DFT results

Within PBEsol+D3, ZnHg5Te6 [P1] is found to have a calculated band gap E_g of 0.36 eV.
Within DFT-PBE, a (100) slab of matlockite-type BaFCl [P4/nmm] (10.9 Å film) is found to have a calculated E_g^dir of 4.859 eV.
Within DFT-PBE, a (110) slab of rock salt tin(II) selenide [Fm-3m] (10.5 Å film) is found to have an E_vac − E_F of 4.01 eV. Measurements on SnSe (Pnma) find a work function of 3.9 eV.
Within PW91, C11b tungsten disilicide (remark: doubtful: it includes the strain energy of another functional's geometry) is found to have a formation energy of -0.29 eV/atom. In the lab, it shows a formation enthalpy of -92.9 kJ/mol (tetragonal).
Si4Ge3C [P-43m] was studied in DFT-PBEsol, where its average volume per atom equals 18.1 Å^3/atom.
The (001) surface of PdSi [P213] (4.8 Å film) was studied in DFT-r2SCAN, where its electronic DOS in a window of about ±0.2 eV centered on the Fermi energy equals 0.251 states/eV per atom.
A (11-20) slab of wurtzite silicon carbide (6.2 Å film, hydrogen-capped) was studied in HSE06@PBE, where its ionization energy equals 5.93 eV.
Within DFT-PBEsol, a (100) slab of KLaTi2O6 [I-42m] (5.5 Å film) is found to have an average nearest-neighbor distance ⟨d_NN⟩ of 1.966 Å, a slab thickness d between the centres of the outermost atoms of 4.575 Å and a minimum atomic pair distance r_min of 1.765 Å.
ZrTiN2 [P4/mmm] was studied in DFT-PBEsol, where its average volume per atom equals 10.7 Å^3/atom.
Within PBE+D3(BJ), WMoS3Se [Cm] is found to have an average volume per atom of 17.9 Å^3/atom.
Within PET-OMAD-S (machine-learned potential), antifluorite lithium sulphide [Fm-3m] is found to have a formation energy of -1.36 eV/atom. In experiments on it, the formation enthalpy is -441.4 kJ/mol, or -1.525 eV/atom (298 K).
Within PET-OMat-S (machine-learned potential), ordered Hg0.5Zn0.5S [P3m1] is found to have an average volume per atom of 23.4 Å^3/atom.
Within DFT-PBE, In2CTe [R3m] is found to have a calculated highest occupied to lowest unoccupied eigenvalue gap of 0.000 eV.
Within vdW-DF-cx, a (311) slab of Li2O (lithia) [Fm-3m] (12.6 Å film) is found to have an E_surf of 1.69 J/m^2.
Within LDA+SOC, MoWSeTe3 [Pmm2] is found to have a m_e* of 0.57 m0.
Within DFT-PBE, Mo substituting for V in Zr3VN4 [P4/mmm] (1 in 4) is found to have a substitution energy of 1.47 eV.